DFT results

triclinic C14H15NO5 (No. 1)
functional: r²SCAN+rVV10
volume: 9 A^3/atom
measured: volume = 8.97 Å³/atom (223 K, diffraction)

cubic AuBa2Bi (No. 225)
functional: r²SCAN+rVV10
volume: 35 A^3/atom

orthorhombic C5H2S4 (No. 19)
functional: r²SCAN+rVV10
volume: 15 A^3/atom
measured: volume = 15.96 Å³/atom (294 K, diffraction)

tetragonal CoNiSi2Y (No. 119)
functional: r2SCAN meta-GGA
volume: 15 A^3/atom